InN (F-43m), -1.6% biaxial strain in the (001) plane by SCAN0 → volume 15.0 Å³ per atom [experimental value: unstrained InN (P63mc): volume = 15.39 Å³/atom (diffraction)]
AlMg$_{2}$CuTe$_{4}$ (I-42m, No. 121) by EV93 → mean electronic relative permittivity 6.675, long-wavelength refractive index (mean over directions) 2.584
body-centered cubic V, -1.5% uniaxial strain along [111] by MEAM (force field) → volume 13.9 Å³ per atom [experimental value: unstrained V (Im-3m): volume = 13.73 Å³/atom (diffraction)]
ScPb (P21/m) by r2SCAN → volume 25.2 Å³ per atom
Sn$_{2}$AgCo (P-3m1, No. 164) by PBEsol → resistivity times mean free path, ρλ (mean over directions) 10.30 10⁻¹⁶ Ω m², resistivity times mean free path, ρλ (in the basal plane) 7.816 10⁻¹⁶ Ω m², resistivity times mean free path, ρλ (along c) 28.34 10⁻¹⁶ Ω m², Poisson's ratio (Hill average) 0.330, longitudinal speed of sound in a polycrystal 4.169 km/s, transverse speed of sound in a polycrystal 2.102 km/s
Sc6Al2NO (Fm-3m) by HSEsol → Poisson's ratio (Hill average) 0.188, longitudinal speed of sound in a polycrystal 8.261 km/s, transverse speed of sound in a polycrystal 5.119 km/s, elastic Debye temperature 660.9 K
CdK$_{2}$SiTe$_{4}$ (I-42m, No. 121) by PBEsol → elastic constant C33 52.54 GPa, elastic constant C44 7.96 GPa, Poisson's ratio (Hill average) 0.277, longitudinal speed of sound in a polycrystal 2.652 km/s, transverse speed of sound in a polycrystal 1.473 km/s, elastic Debye temperature 154.0 K
Zn$_{3}$MgTe$_{3}$Se (Amm2, No. 38) by r2SCAN (remark: doubtful) → mean electronic relative permittivity 6.880, long-wavelength refractive index (mean over directions) 2.623